DFT (r2SCAN) gives Bi4ZrSi5O18 (Pm) an E_f of -2.5 eV atom⁻¹. DFT (r2SCAN) predicts that tetragonal Hg3MgS4 (I-42m) has a net magnetization of 0.0 μB per atom. DFT (r2SCAN) predicts that tetragonal Pt3BaSi (P4mm) has a cell volume per atom of 20 A^3/atom. r2SCAN+rVV10 predicts that monoclinic R-13B1 (CBrF3) (P21/c) has a cell volume per atom of 17 A^3/atom. As measured, it has a volume of 17.63 Å³/atom (2 K, diffraction). DFT (r2SCAN) gives monoclinic Cd2HgSe3 (Cc) a calculated band gap of 0.5 eV. r2SCAN+rVV10 predicts that orthorhombic In3AgBa6 (Amm2) has a weighted surface energy of the Wulff shape of 0.54 J/m2, an area fraction of the dominant facet family in the Wulff shape of 19 %, a flatness of the crystal's equilibrium form of 1.106, an equilibrium crystal shape (ECS) elongation of 1.01, a sphericity of the Wulff shape of 0.97 and an E_f of a 5 nm nanoparticle of -0.193 eV atom⁻¹. r2SCAN+rVV10 gives a (110) slab of cadmium(II) telluride (CdTe) an ionization energy (IE) calculated with a semilocal XC functional of 5.53 eV and a χ (semilocal DFT) of 4.41 eV. In experiments on it, the ionisation energy is 5.8 eV ((110) face). In experiments on CdTe (cubic, F-43m), the electron affinity is 4.28 eV. DFT (r2SCAN) predicts that orthorhombic Cu4La3Si4 (Immm) has a calculated density of 6.18 g/cm³, an energy relative to competing phases of 93 meV atom⁻¹, a cohesive energy Ec of 4.75 eV atom⁻¹ and a density of states at the Fermi energy of 0.29 per eV per atom. DFT (r2SCAN) gives interstitial H in Rh2Si (I4/mcm) a binding energy Eb of one inserted H atom of -0.02 eV, a ΔV_rel(H_i) of 2.8 Å3 and a total magnetic moment of the cell with one extra H atom relative to the pristine cell of 0.00 μ_B. DFT (r2SCAN) gives monoclinic Sc5AsTe5 (Cm) a calculated density of 5.32 g/cm³, an energy relative to competing phases of 56 meV atom⁻¹, a cohesive energy Ec of 4.55 eV atom⁻¹ and a density of states at the Fermi energy of 0.49 per eV per atom. r2SCANh predicts that triclinic Al7Ga24SbN32 (P1) (NSP calculation) has a calculated band gap of 2.3 eV. hybrid DFT (HSE06) predicts that (NS2)8(AsF6)7(PF6) (C2/m) has a calculated Eg^SOC of 3.32 eV. DFT (r2SCAN) gives orthorhombic Y4TeS2 (Cmcm) a calculated density of 5.25 g/cm³, an energy relative to competing phases of 54 meV atom⁻¹, a cohesive energy Ec of 5.23 eV atom⁻¹ and a density of states at the Fermi energy of 0.51 per eV per atom. DFT (r2SCAN) predicts that hexagonal GaNi3 (P63/mmc) has an E_f of -0.3 eV atom⁻¹. DFT (r2SCAN) gives neutral V_Cu in tetragonal SnBeCu2Te4 (I-4) a vacancy-induced change in total magnetic moment of 0.00 μ_B. DD-RSH-CAM with spin-orbit coupling predicts that tetragonal HgNa2O2 (I4/mmm) has a calculated minimum direct energy gap less the fundamental gap with the dielectric-dependent range-separated hybrid DD-RSH-CAM of 0.11 eV. r2SCAN+rVV10 gives orthorhombic Cd3MgTe4 (001) (Amm2) a surface formation energy of 0.5 J/m2. DFT (r2SCAN) predicts that monoclinic ZrHf2C2 (C2/m) has a modulus of rigidity (G) of 120 GPa and a Young's modulus E of 293 GPa. DFT (r2SCAN) gives tetragonal Al3Zr5 (210) (I4/mcm) a surface formation energy of 1.9 J/m2. DFT (r2SCAN) predicts that Hg15Cd16WO16Se16 (P1) has a calculated band gap of 0.0 eV. r2SCAN+rVV10 gives trigonal Zn7CaO8 (P3m1) a calculated density of 5.29 g/cm³, an energy relative to competing phases of 43 meV atom⁻¹ and a cohesive energy Ec of 4.12 eV atom⁻¹. DFT (r2SCAN) predicts that rhombohedral Hf4C3 (R-3m) has a bulk elastic modulus of 183 GPa. DFT (r2SCAN) gives TiTa3C4 (Cmmm) a net magnetization of 0.0 μB per atom. BEEF-vdW, on RPBE's structures predicts that monoclinic PdSiSe3 (100) (C2/m) (slab: large) has an adsorption energy ΔE_O calculated with the BEEF-vdW functional of 0.42 eV, a BEEF-vdW adsorption energy of CO of -0.37 eV and a difference in adsorption energies (O minus CO) at the BEEF-vdW level of 0.79 eV.